Computed values

DFT (PBEsol) gives B1 yttrium nitride (under biaxial strain of -1.5% in the (111) plane) a volume of 14.0 Å³ per atom. Measurements on unstrained YN (Fm-3m) find a volume of 14.50 Å³/atom (diffraction).
G0W0+BSE gives K3SF [Pm-3m] a median energy of the optical transitions of 6.520 eV.
PET-OMAD-S (machine-learned potential) predicts that V5C3P2 [R-3m, #166] has a shear modulus (Hill average) of 135.8 GPa, a Young's modulus (Hill average) of 340.8 GPa, an elastic constant C11 of 375.0 GPa, an elastic constant C12 of 116.7 GPa, an elastic constant C13 of 192.2 GPa and an elastic constant C33 of 341.1 GPa.
SCAN+rVV10 gives GeSb3 [R-3m, #166] (fixed SnSb3 cell) a density of states within about 0.2 eV of the Fermi level of 0.536 states/eV per atom.